First-principles data

Task: estimate the SevenNet-0 (machine-learned potential) result for Ba4MgIn (space group P4/mmm) (remark: without LO-TO splitting).
Answer: highest optical phonon frequency at Γ 150 cm^-1

Q: What does PBEsol+D3 give for beta-cristobalite silica (space group #122) (remark: doubtful: it relaxed to a cell whose proportions differ from the given one's by over 8%)?
A: The total energy with respect to the P41212 structure is 9.62 meV atom⁻¹.

Q: What does r²SCAN give for MnSr2O3 (space group #71) (uniaxial strain ε = -0.5% along [010])?
A: The distance from oxygen to the furthest atom in its first coordination sphere is 1.961 Å and the average strain perpendicular to the loading direction is 0.126 %.

Q: What does HISS give for In3Cd2NaBa6 (space group #71)?
A: The density of states within about 0.4 eV of the Fermi energy is 0.676 states/eV per atom.

Q: What does MEAM (force field) give for Pd4Mo (space group #166) (-1.5% biaxial strain parallel to (0001))?
A: The lowest optical phonon frequency at Γ (imaginary shown as negative) is 53.85 cm^-1.

Q: What does HSE give for Al4PAs2Sb (space group P-4m2) (on the lattice of Ga4PAs2Sb)?
A: The calculated minimum direct band gap is 1.659 eV.

Q: What does HSE give for Zr3C2 (space group #164) (ε_biax = +1.5% in the (11-20) plane, all other strains zero)?
A: The lowest optical phonon frequency at Γ (imaginary shown as negative) is 116.6 cm^-1.

Task: estimate the vdW-DF-cx result for Zn3CdS2Te2 (space group #160).
Answer: formation energy per atom -0.52 eV/atom

Q: What does r²SCAN+rVV10 give for HfVTi2S8 (space group P3m1)?
A: The cell volume per atom is 19.6 A^3/atom.

Task: estimate the r²SCAN+rVV10 result for Li2Na2SSe (space group #99).
Answer: calculated minimum direct band gap 3.495 eV

Q: What does TPSS give for rocksalt titanium carbide (space group #225)?
A: The cell volume per atom is 10.2 A^3/atom.
As measured, TiC (Fm-3m) has a volume of 10.13 Å³/atom (diffraction).

Task: estimate the MS0 result for TiSi2C3 (space group P3m1) (at 5 GPa).
Answer: cell volume per atom 11.0 A^3/atom

Task: estimate the LAK result for Rb4H2ClBr (space group #10) (at 6 GPa).
Answer: cell volume per atom 25.5 A^3/atom

Task: estimate the optB86b-vdW result for Ga2Zn2Ca (space group #69).
Answer: calculated band-gap energy 0.00 eV

Task: estimate the PET-OMAD-S (machine-learned potential) result for ZnHg2SeTe2 (space group #44) (uniaxial strain ε = -3.6% along [100]).
Answer: cell volume per atom 29.9 A^3/atom

Q: What does DD-PBE0 give for GeTiO4 (space group #65)?
A: The calculated band-gap energy is 2.80 eV.

Task: estimate the GGA-PBEsol result for L11 CuPt (space group #166).
Answer: density of states within about 0.2 eV of the Fermi energy 0.429 states/eV per atom and average v_F 7.348 10⁵ m/s

Q: What does r²SCAN give for VNbN2 (space group #26)?
A: The formation energy per atom is -1.28 eV/atom.

Q: What does TM give for Ir2CoSi6 (space group #164)?
A: The calculated band-gap energy is 0.00 eV.

Task: estimate the PET-OMat-S (machine-learned potential) result for BaAlAu2Ga (space group I-4m2).
Answer: cell volume per atom 23.7 A^3/atom

Task: estimate the r²SCAN result for HfNbBN (space group R3m) (on the lattice of HfNbCN).
Answer: resistivity ρ at 300 K 23.6 μΩ·cm

Q: What does PBEsol0 give for Be4KAs3 (space group #123)?
A: The calculated band-gap energy is 1.67 eV.

Task: estimate the DD-PBE0 result for AlInMgO4 (space group #160).
Answer: calculated band-gap energy 5.28 eV

Task: estimate the r²SCAN result for IrCo3Al4 (space group P4/mmm).
Answer: formation energy per atom -0.66 eV/atom

Q: What does r²SCAN give for TiHf2N (space group #194)?
A: The formation energy per atom is -0.94 eV/atom.

Q: What does HSE give for BiNa2CsBr6 (space group #146)?
A: The calculated band-gap energy is 4.45 eV.

Q: What does SevenNet-0 (machine-learned potential) give for RuSc4Mg3 (space group #123) (remark: doubtful: it relaxed to a cell whose proportions differ from the given one's by over 8%)?
A: The c44 is 25.91 GPa, the isotropic Poisson ratio (VRH) is 0.378, the aggregate compressional wave velocity V_P is 5.071 km s⁻¹, the transverse elastic wave velocity in the polycrystal is 2.245 km s⁻¹ and the Debye temperature (elastic) is 270.9 K.

Task: estimate the r²SCAN result for AgSrO2 (space group #123).
Answer: formation energy per atom -1.66 eV/atom

Q: What does HSE give for Ir5Tl (space group Cmmm) (on the lattice of Pt5Tl) (remark: without LO-TO splitting)?
A: The highest optical phonon frequency at Γ is 174 cm^-1.

Task: estimate the RPA@r²SCAN result for Co3IrGe4 (space group Pm).
Answer: energy relative to the composition-weighted average of CoGe and IrGe in their Pnma forms -7.497 meV atom⁻¹

Task: estimate the AM05 result for PtSnO4 (space group #109).
Answer: conduction-band effective mass 0.44 m₀

Q: What does DFT-LDA give for RhGeO4 (space group #65) (uniaxial strain ε = +1% along [010]) (remark: without LO-TO splitting)?
A: The highest optical phonon frequency at Γ is 797 cm^-1.